## 2H-tungsten(IV) telluride, uniaxially strained by -1.6% along [0001]
DFT-HSE06 results
computed band gap: 1.18 eV
observed: WTe2 (1T' monolayer, Pmn21): band gap 0.06 eV (monolayer, film, doped, ARPES)